Computed values

* Mg3Ni3As4 (space group R3m), Al-on-Mg substitution (Al_Mg), 1 of 9 replaced: PBE (remark: doubtful: it includes the strain energy of another functional's geometry) substitution energy E_sub 0.66 eV
* CoNi2Si6 (space group Immm), neutral Co antisite on the Ni site (Co_Ni), 36-atom supercell, referenced to the pure elements: PBEsol energy of formation -0.53 eV
* GaTe, neutral Ga monovacancy (V_Ga) in a sheet, supercell of 36 atoms: PBE (remark: doubtful) electron work function 5.22 eV
* Ge3Si (space group P63mc), (10-10) surface, 13.6 Å film, hydrogen-capped: HSE06@PBE E_vac − E_VBM 4.68 eV
* CdInAlO4 (space group R3m), neutral In monovacancy (V_In), 28-atom supercell, referenced to the pure elements: r2SCAN+rVV10 (remark: doubtful: it includes the strain energy of another functional's geometry) energy of formation 9.40 eV
* (001) α-cristobalite SiO2 surface (space group P4_12_12), 5.2 Å thick film: PBEsol mean NN distance 1.582 Å, closest atom–atom distance 1.531 Å
* (11-20) GeSi2 surface (space group P3m1), H-capped slab of thickness 7.8 Å: PBEsol E_vac − E_VBM 4.61 eV
* LaNd3Zr4O14 (space group R-3m): MACE-MPA-0 (machine-learned potential) aggregate shear-wave velocity VS 3.735 km s⁻¹, θD from the mean sound velocity 509.6 K
* TaN, thin film exposing the (11-20) face, ca. 10 Å thick: r2SCAN electron work function 4.59 eV
* InScTe3 (space group Cm), two-dimensional (2D) nanosheet, 3L: PBE+D3(BJ) mean NN distance 2.872 Å, vertical distance between the top and bottom atoms 26.92 Å, mean interlayer distance 9.961 Å
* TiNb7N8 (space group Pmm2), Ta substituting for Nb (site 5 of 5), 14.3% Ta: r2SCAN cell length a 2.963 Å, b-axis lattice constant 11.06 Å, unit cell dimension c 5.136 Å, mean distance between the dopant and its 6 nearest neighbours 2.198 Å, atomic volume change ΔΩ/Ω0 -0.011 %
* MgAl2S2Se2 (space group I41md), Cl substituting for S, 12.5% Cl: PBEsol computed maximum gap around the Fermi energy 1.614 eV, computed HOMO-LUMO energy gap ΔEHL 0.000 eV
* (001) ZrTiO4 surface (space group P2_1), 5.1 Å thick film: r2SCAN+rVV10 E_vac − E_VBM 4.68 eV
* AuCd (space group P-6m2): PBE (remark: doubtful: it includes the strain energy of another functional's geometry) E_f -0.08 eV/atom [observed: AuCd (phase not stated): formation enthalpy -9.28 kcal/mol, or -0.201 eV/atom (298.15 K)]
* Zn3F2Br4 (space group I4/mmm): LDA electron band mass 0.26 mₑ
* CoNiSi4 (space group P4/mmm): SevenNet-l3i5 (machine-learned potential) volume 13.0 A^3/atom
* NbMo2 (space group Fmmm), (100) surface, 8.0 Å film: PW91 density of electronic states g(E) within roughly 0.2 eV on either side of the Fermi level 1.057 states/eV per atom
* (100) epsilon-Ag3Sn surface, 9.6 Å thick film: PBEsol electron work function 4.50 eV
* TaSnSe4, sheet: r2SCAN electron work function 5.34 eV
* AuCuO (space group Cmme), neutral O monovacancy (V_O), 24-atom supercell, referenced to the pure elements: PBEsol (remark: doubtful) energy of formation 0.84 eV
* (010) alpha-La2S3 surface, 8.2 Å thick film: PBEsol+D3 electron affinity 3.17 eV
* (11-20) Zn2SSe surface (space group P3m1), 5.8 Å thick film: PBEsol E_vac − E_VBM 6.07 eV
* Fe5Co2Ni3 (space group P2/m): PBEsol density of electronic states g(E) within roughly 0.2 eV on either side of the Fermi level 0.949 states/eV per atom, spin polarization near EF -35.95 %, maximum spin magnetic moment on a single atom 2.518 μ_B
* (010) Si2GeC surface (space group Cm), 5.2 Å thick film: optB88-vdW density of electronic states g(E) within roughly 0.2 eV on either side of the Fermi level 0.195 states/eV per atom
* GeBiSbSe4 (space group R3m), two-dimensional (2D) nanosheet, 2L: rev-vdW-DF2 (remark: doubtful) electron work function 4.60 eV
* 3R-MoSSe (space group R3m), sheet, 3 layers: optB86b-vdW hole effective mass (harmonic mean over directions) 0.953 mₑ
* (010) CsNC surface (space group Amm2), 17.2 Å thick film: PBEsol electron affinity 1.59 eV
* InGa2Al2P5 (space group Imm2): PBEsol E_f -0.42 eV/atom
* TiO2 (space group Pnma): Buckingham (force field) (remark: doubtful: it relaxed to a cell whose proportions differ from the given one's by over 8%) volume 17.2 A^3/atom [observed: TiO2 (P42/mnm): volume 10.41 Å³/atom (diffraction)]
* (010) RhWO2S2 surface (space group Cmmm), 4.0 Å thick film: PET-MAD-S 1.6 (machine-learned potential) surface energy γ 1.68 J m⁻²
* Ta3S4 (space group C2/m): LDA (remark: doubtful: it includes the strain energy of another functional's geometry) E_f -1.16 eV/atom
* BaSrHf2O6 (space group Amm2): MACE-MPA-0 (machine-learned potential) volume 14.5 A^3/atom